Calculated properties

According to PET-OMAD-S (machine-learned potential), MgHgZnTe$_{3}$ in Imm2 (+2% uniaxial strain along [010]) has a strain energy of 1.624 meV/atom and a σ$_{uniaxial}$ (tensile > 0) of 0.838 GPa.

At the r2SCAN level, RhCo3 in Cmmm (+1.6% biaxial strain in the (010) plane) shows a total magnetic moment per atom of 1.7 μ_B/atom.

According to MACE-MPA-0 (machine-learned potential), Ge$_{2}$BiSb$_{3}$Te$_{8}$ in Pm (+6.75% shear strain between [100] and [010]) has a strain energy of 6.712 meV/atom and a shearing stress of 0.976 GPa.

At the LDA level, BC2As in Pmm2 (+2% biaxial strain in the (100) plane) shows a wavenumber of the lowest-lying optical phonon at the Brillouin zone centre (negative if imaginary) of 363.8 cm⁻¹.

According to PBEsol, xenotime-type ScPO$_{4}$ (+1.5% uniaxial strain along [110], other dimensions held) has a mean NN distance of 1.652 Å, a smallest first-neighbour distance of scandium of 2.174 Å and a maximum first-shell bond length around scandium of 2.250 Å.

At the PBE level, a two-dimensional crystal of W$_{3}$S$_{4}$Se$_{2}$ (remark: doubtful) shows an E$_{vac}$ − E$_{VBM}$ of 5.2 eV.

At the r2SCAN level, GaAlP$_{2}$ in Cm (remark: doubtful) shows an effective mass of electrons of 0.25 m_e.

According to r2SCAN, HfTi4C2N3 in R3m has a mean atomic volume of 10 A^3/atom.

At the EAM (force field) level, L12 Ni$_{3}$Au shows a G$_{VRH}$ of 49.66 GPa, an aggregate Young's modulus Y (VRH) of 133.8 GPa, an elastic constant C$_{11}$ of 182.9 GPa, an elastic constant C$_{12}$ of 127.2 GPa, an elastic constant C$_{44}$ of 73.11 GPa and a Voigt-Reuss-Hill Poisson ratio ν$_{VRH}$ of 0.347.

When unstrained LaCuOSe (P4/nmm) is measured, the volume is 18.19 Å³/atom (diffraction). At the PBEsol level, LaCuOSe in P4/nmm (-0.8% biaxial strain in the (001) plane) shows a mean atomic volume of 17 A^3/atom.

According to Stillinger-Weber (force field), HgZnTe$_{2}$ in P3m1 has a mean atomic volume of 31 A^3/atom.

According to PBE, Te in Pmma (remark: doubtful) has a mean Fermi speed of 11.44 10⁵ m/s.